Calculations on orthorhombic Cr₂B (+2.4% biaxial strain in the (001) plane) with HSEsol yield a calculated band gap of 0.00 eV. In the lab, unstrained Cr2B (Fddd) shows a band gap of 0 eV (a metal, no gap).

Calculations on HfCo2P2 [I4/mmm] with WC yield a density of states within about 0.2 eV of the Fermi level of 0.492 states/eV per atom, a spin polarisation near the Fermi level of -9.18 %, a largest spin moment on one atom of 0.449 μB, a magnetocrystalline anisotropy (positive for an easy axis) of 0.031 meV/atom, a magnetocrystalline anisotropy per volume (positive for an easy axis) of 0.404 MJ/m³ and an orbital moment of the most magnetic element of 0.023 μB.

With r2SCAN meta-GGA, we obtain for γ-PbGe₄O₉ a volume of 12.8 Å³ per atom. As measured, it has a volume of 12.59 Å³/atom (diffraction).

Calculations on LiOsBi₂O₆ [R3] with TASK yield a largest spin moment on one atom of 2.251 μB.

Calculations on Fe₅B₂ [C2/c] with r2SCAN meta-GGA yield a magnetic moment of 1.64 μB per atom.

Calculations on ZnCdTe2 [R3m] with PET-OMat-S (machine-learned potential) yield a volume of 32.9 Å³ per atom.

Calculations on Lu₃Ru₂Zn₄ [C2/m] with GGA-PBEsol yield a volume of 17.6 Å³ per atom.

Calculations on Rb₂SrCaAsP [Pm] (+3% uniaxial strain along [100]) with HSE06 hybrid DFT yield a volume of 36.8 Å³ per atom.

Calculations on Y3Ir [Cmcm] (at 6 GPa) with r2SCAN meta-GGA yield a density of states within about 0.2 eV of the Fermi level of 0.907 states/eV per atom.

Calculations on W₄Cr₉ [R3̄m] (-1.6% biaxial strain in the (0001) plane) with SG4 yield a calculated band gap of 0.00 eV.

With DFT-LDA, we obtain for ScCoF₆ [R3̄] (on the lattice of TlCoF6) a spin polarisation near the Fermi level of -99.99 % and a largest spin moment on one atom of 3.060 μB.

Calculations on β-HgS with rev-vdW-DF2 yield a volume of 26.3 Å³ per atom. Experimentally, HgS (F-43m) has a volume of 25.05 Å³/atom (diffraction).

With LDA (VWN), we obtain for PtNi₆Ge [P6̄m2] (no spin) (remark: doubtful: it includes the strain energy of another functional's geometry) an energy relative to the ferromagnetic start of -0.07 meV per Ni atom.

Calculations on Se₂F [C2/m] with rev-vdW-DF2 yield a formation energy of -0.60 eV per atom.

With HSE06 hybrid DFT, we obtain for Cs₂AlGaS₄ [C2] a calculated band gap of 4.27 eV.

With r2SCAN meta-GGA, we obtain for Hf5As4 [I4/m] a formation energy of -0.90 eV per atom.